With PBE, we obtain for hcp Mg [P63/mmc] (at 2 GPa) a cell volume per atom of 21.8 Å^3/atom. Experimentally, Mg (P63/mmc) at ambient pressure has a volume of 23.24 Å³/atom (diffraction). With WC, we obtain for rock-salt LaS [Fm-3m] (-2% biaxial strain in the (001) plane) an average DOS within approximately ±0.2 eV of the Fermi level of 0.532 states/eV per atom and a mean Fermi velocity ⟨v$_F$⟩ of 7.274 10⁵ m/s. With PET-OMAD-S (machine-learned potential), we obtain for ScGaPAs [R3m] a shear modulus (VRH average) of 9.34 GPa, a polycrystalline Young's modulus (Hill) of 26.72 GPa, a C11 of 88.74 GPa, a C12 of 45.55 GPa, a C13 of 48.75 GPa and a C33 of 122.4 GPa. Calculations on carborundum (SiC) [P3m1] ([1$\bar{1}$00] axis strained uniaxially by -1%) with PBEsol (remark: without LO-TO splitting) yield a highest Γ-point phonon frequency of 920 cm-1. Experiment gives unstrained SiC (3-layer polytype, F-43m) a highest zone-centre phonon of 795 cm⁻¹ (Raman). Calculations on ordered Ga$_{0.5}$Al$_{0.5}$Sb [P$\bar{4}$m2] with PBEsol yield a density of 4.874 g/cm^3, a nearest-neighbor distance averaged over all atoms of 2.657 Å, an a-axis length of 4.347 Å, a c of 6.134 Å and a mean Sb-site bond distance (CN = 4) of 2.660 Å. Calculations on scheelite-type NaO$_4$I with PBE (remark: doubtful: it includes the strain energy of another functional's geometry) yield an E$_{form}$ of -0.49 eV atom⁻¹. Experimentally, it has a formation enthalpy of -429.3 kJ/mol, or -0.7416 eV/atom (298.15 K). Calculations on rock-salt SrS [Fm-3m] (+1.5% shear strain between [001] and [110]) with GW (G₀W₀@PBE) yield a computed energy gap of 3.85 eV. Experimentally, unstrained SrS (face-centred cubic, Fm-3m) has a band gap of 4.3 eV. Calculations on TiP-type ZrAs [P63/mmc] (+2% biaxial strain in the (0001) plane) with WC yield an average DOS within approximately ±0.2 eV of the Fermi level of 0.336 states/eV per atom, a ΔE vs. the undeformed cell of 8.796 meV per atom and a mean in-plane stress (negative in compression) of 3.470 GPa. Calculations on GaBP$_2$ [P3m1] with LDA (remark: doubtful: the gap is so narrow that the bands may be inverted) yield a m$_e$* of 0.32 m_e. With PBE, we obtain for W2MoC3 [P-6m2] an E$_{form}$ of -0.20 eV atom⁻¹. With PBE, we obtain for wurtzite zinc(II) sulfide a hole effective mass m$_h$* harmonically averaged over directions of 0.447 m_e. As measured, ZnS (P63mc) has a hole mass of 0.49 m_e (in the basal plane, top). Calculations on ZB indium(III) phosphide (biaxial ε$_∥$ = -0.75%, (001) plane) with GLLB-SC yield a computed lowest direct band-gap energy E$_{dir}$ of 1.476 eV. As measured, unstrained InP (cubic (-43m), F-43m) has a band gap of 1.35 eV. With PBEsol, we obtain for dimagnesium plumbide (Mg$_2$Pb) [Fm$\bar{3}$m] a cell volume per atom of 26.5 Å^3/atom. As measured, it has a volume of 26.62 Å³/atom (diffraction). Calculations on D022 titanium trialuminide [I4/mmm] ([110] axis strained uniaxially by -1%) with PBEsol yield an average DOS within approximately ±0.2 eV of the Fermi level of 0.422 states/eV per atom, a mean Fermi velocity ⟨v$_F$⟩ of 4.706 10⁵ m/s, a direction-averaged Drude plasma frequency of 4.301 eV, a direction-averaged ρλ of 14.23 10⁻¹⁶ Ω m², a ΔE vs. the undeformed cell of 1.374 meV per atom and a uniaxial stress (tension positive) of -2.825 GPa. With PBEsol, we obtain for ordered Cs$_{0.25}$K$_{0.75}$Br [Pm$\bar{3}$m] a shear modulus (VRH average) of 7.05 GPa, a polycrystalline Young's modulus (Hill) of 18.17 GPa, a highest phonon frequency at q = 0 for the cell used in the calculation of 119.4 cm-1, an enthalpy of mixing ΔH$_{mix}$ from the Fm$\bar{3}$m end members KBr and CsBr of 28.80 meV per atom, a Poisson's ratio from the Hill-averaged bulk and shear moduli of 0.288 and a longitudinal acoustic velocity (polycrystalline average) of 2.793 km/s. Calculations on chalcopyrite lithium gallium ditelluride (under an applied pressure of 2 GPa) with PBEsol yield a hole effective mass m$_h$* harmonically averaged over directions of 0.325 m_e, a shear modulus (VRH average) of 12.04 GPa, a polycrystalline Young's modulus (Hill) of 32.68 GPa, a C11 of 48.92 GPa and a C12 of 29.01 GPa. Calculations on Mo$_2$CAl [P$\bar{6}$m2] with PBEsol yield a K$_0$ of 225 GPa. With HSE06, we obtain for argutite (germanium oxide) (relaxed from the Pnnm structure) a computed energy gap of 3.56 eV. In the lab, GeO2 (P42/mnm) shows a band gap of 4.68 eV (rutile). With PBEsol, we obtain for ordered InSb$_{0.5}$P$_{0.5}$ [P$\bar{4}$m2] a cell volume per atom of 29.8 Å^3/atom. With LAK, we obtain for Be$_2$ZnCu$_3$ [P$\bar{3}$m1] a computed energy gap of 0.00 eV. With r²SCAN, we obtain for B2 caesium iodide a m$_e$* of 0.30 m_e. As measured, it has an electron mass of 0.42 m_e (CsCl type, band mass, not polaron mass). With PET-OMAD-S (machine-learned potential), we obtain for KNa3Br4 [Pm-3m] a cell volume per atom of 28.8 Å^3/atom. Calculations on breithauptite (nickel monoantimonide) [P6$_3$/mmc] with PBEsol yield an a-axis length of 3.915 Å, a c of 5.072 Å, a density of 8.900 g/cm^3, a nearest-neighbor distance averaged over all atoms of 2.564 Å, a minimum first-shell coordination distance d$_{min}$ of Sb of 2.592 Å and a first-shell Sb bond distance (max.) of 2.592 Å. Experiment gives it a = 3.94, c = 5.14 Å (NiAs type) and a density of 8.74 g/cm³ (breithauptite, X-ray density). With PET-OMat-S (machine-learned potential), we obtain for CdIn$_2$ [Fm$\bar{3}$m] a C11 of 23.81 GPa, a C12 of 28.60 GPa and a C44 of -3.95 GPa.